Formula & Space group & System & Theory & Remark & Result & lab value \\
\hline
Ba2LaRuO6 & P-1 & +0.5% biaxial strain in the (100) plane & r2SCAN+rVV10 & not the ground state & largest spin moment on one atom 1.815 μB; energy relative to the unstrained cell 0.439 meV/atom; mean in-plane stress, positive in tension 0.897 GPa & unstrained Ba2LaRuO6 (P-1): ordered moment = 1.96 μB (powder, for Ru, neutron diffraction) \\
BaPtZn & P6$_3$/mmc & - & HSE06 & - & bulk modulus 53 GPa & - \\
BeMg$_4$SSe$_4$ & R3m & - & HSE06 & - & calculated band gap 3.60 eV & - \\
C$_2$CaMgN$_4$ & P2/m & - & vdW-DF3-opt1 & - & energy of mixing from MgCN2 and CaCN2 in the R-3m structure 23.04 meV/atom & - \\
O$_6$Ta$_3$W & R3 & - & PET-MAD-S 1.6 (machine-learned potential) & - & elastic constant C44 119.6 GPa; highest zone-centre vibration of the computed cell 589.2 cm⁻¹; Poisson's ratio (Hill average) 0.316; longitudinal speed of sound in a polycrystal 5.506 km/s; transverse speed of sound in a polycrystal 2.858 km/s; elastic Debye temperature 424.1 K & - \\
AsOS$_2$Sb & P4/nmm & - & rVV10 & - & volume 19.8 Å³ per atom & - \\
NaLaVO4 & P4/nmm & -0.75% uniaxial strain along [001] & SevenNet-0 (machine-learned potential) & not the ground state & volume 13.4 Å³ per atom & - \\
O$_4$Sc$_2$Sr & Fd$\bar{3}$m & - & r2SCAN+D3(BJ) & - & volume 14.0 Å³ per atom & - \\
CuLaO$_2$ & P6$_3$/mmc & - & r²SCAN & - & static permittivity 12.2 & - \\
AgAuIn$_2$Pd & P3m1 & - & PBEsol & without LO-TO splitting & top optical phonon 177 cm⁻¹ & - \\
In$_3$MgO & Pm$\bar{3}$m & in the MgY$_3$O lattice & N12 & - & density of states within about 0.2 eV of the Fermi level 0.441 states/eV per atom & - \\
BiCuOTe & P4/nmm & - & PBEsol & - & volume 19.0 Å³ per atom & - \\
RhScZn$_4$ & F$\bar{4}$3m & +1.2% [001] uniaxial strain & r²SCAN & - & energy relative to the unstrained cell 1.380 meV/atom; uniaxial stress, positive in tension 2.551 GPa & - \\
Fe2CoPt2Ni & P4mm & - & r2SCAN+rVV10 & - & net moment 1.61 μB per atom & - \\
Pt3O8 & R-3 & - & PBEsol & - & bulk modulus 140 GPa & - \\
AgGaMn & P6$_3$/mmc & - & MS-PBEl & - & calculated band gap 0.00 eV & - \\